DFT results

L12 Ni₃Pt (Pm-3m), +1% (110) biaxial strain
functional: r²SCAN
min. optical phonon freq. at Γ (imag. as negative): 148.7 cm⁻¹

Ti2RuMoN4 (P-6m2)
functional: HSE12+SOC
density of electronic states g(E) within roughly 0.2 eV on either side of the Fermi level: 0.388 states/eV per atom

Br₃CaK (Cmcm), -2.25% (001) biaxial strain
functional: HSE06+BSE
lowest direct exciton binding energy: 0.794 eV
EX (lowest bright state): 4.921 eV
refractive index at λ = 589 nm from the Bethe–Salpeter equation: 1.920

Ag₂HgS₂Se₂Sn (Fmm2), -2.4% (001) biaxial strain
functional: HSE
average volume per atom: 26.1 Å³ per atom

Au₂HfIn (P4/mmm)
functional: SevenNet-l3i5 (machine-learned potential)
remark: doubtful: it relaxed to a cell whose proportions differ from the given one's by over 8%
min. optical phonon freq. at Γ (imag. as negative): 49.94 cm⁻¹

Pt7Cu (Fm-3m)
functional: GGA-PBEsol
min. optical phonon freq. at Γ (imag. as negative): 86.92 cm⁻¹

AuCl₃Rb₄ (Cmmm)
functional: GGA-PBEsol
bulk modulus: 15 GPa

LiO (P4₂/mnm), uniaxially strained by -0.8% along [100]
functional: BLYP
average volume per atom: 10.2 Å³ per atom
measured: unstrained LiO (P63/mmc): volume = 8.47 Å³/atom (diffraction)

ordered Hg₀.₅Zn₀.₅BeSSe (Cmm2)
functional: GGA-PBEsol
static dielectric constant: 11.0

HfZnNiAl (F-43m)
functional: LDA
average volume per atom: 14.1 Å³ per atom

In₂LaN₄Sc (Cmmm)
functional: WC
formation energy per atom: -0.90 eV per atom

stannite-type CdCu₂SiTe₄, +1% (110) biaxial strain
functional: r²SCAN+D3(BJ)-ATM
energy difference ΔE with respect to the unstrained lattice: 1.734 meV atom⁻¹
⟨σ∥⟩ (tension positive): 0.999 GPa